DFT results

DFT-r2SCAN run on A15 triniobium germanide (remark: the magnetic order is undecided) finished: largest atomic magnetic moment = 0.09 μ_B, Js = 0.09 T, magnitude of the spin polarization at the Fermi level = 9 %, E(lowest non-FM order) − E(FM) = 1.5 meV per magnetic atom
r2SCAN+rVV10 run on indium(II) sulfide (P41212) finished: atomic volume = 22 Å³ per atom [lab value: InS (Pnnm): volume 23.29 Å³/atom (diffraction)]
DFT-r2SCAN run on Fe3Sc5O12 (P31m) finished: modulus of rigidity = 76 GPa, tensile modulus = 201 GPa
DFT-PBEsol run on ZrTaCo2 (P21/m), (0 0 1) surface, spin-unpolarized finished: surface energy = 2.0 J/m^2
DFT-r2SCAN run on Nd2PdPb (Pmn21) (remark: 4f moments left out; the magnetic order is undecided) finished: magnetic moment per atom = 0.1 μB per atom
DFT-r2SCAN run on LiHfPtAl (F-43m), (1 1 0) surface finished: surface energy = 1.2 J/m^2
PBEsol+DMFT at 600 K with a fixed double counting, paramagnetic run on Ru4Si3 (Pnma) finished: energy gap from paramagnetic DMFT = 0.0 eV, ratio of the DMFT effective mass to the band mass = 1.13, Sommerfeld coefficient γ per formula unit from DMFT = 7.9 mJ/(mol K²), instantaneous on-site magnetic moment m_inst (DMFT) = 1.48 μ_B, DMFT local moment m_loc on long timescales = 0.11 μ_B
DFT-r2SCAN run on ZnWN2 (P63mc) finished: enthalpy of formation = -0.4 eV atom⁻¹
DFT-r2SCAN run on ZrNbFe3Ga (P-3m1) finished: ρ_calc = 8.03 g cm⁻³, E_hull (compound itself excluded from the hull) = 26 meV atom⁻¹, E_coh per atom = 5.08 eV atom⁻¹, electronic density of states at the Fermi level N(EF) = 0.58 per eV per atom
r2SCANh run on LuNiO2 (P21/m) finished: atomic volume = 14 Å³ per atom
r2SCAN+U+rVV10 run on FeWBr3Cl3 (Pmma), (0 1 1) surface finished: ionization potential = 6.7 eV
DFT-r2SCAN run on Ba2HfReN5 (I4/mmm) finished: ρ_calc = 7.83 g cm⁻³, E_hull (compound itself excluded from the hull) = -53 meV atom⁻¹, E_coh per atom = 5.82 eV atom⁻¹
DFT-r2SCAN run on ZrNbF6 (Fm-3m) finished: theoretical energy gap = 1.1 eV
DFT-r2SCAN run on BaLa3O3 (Pm) finished: atomic volume = 26 Å³ per atom
r2SCAN, of the electrons alone, at long wavelengths run on spinel ZnSc2S4 finished: refr. index = 2.605, birefringence δ = 0.000
DFT-r2SCAN run on MgVCrCuZnSn (Cmcm) finished: largest atomic magnetic moment = 2.37 μ_B, Js = 0.00 T, magnitude of the spin polarization at the Fermi level = 0.00 %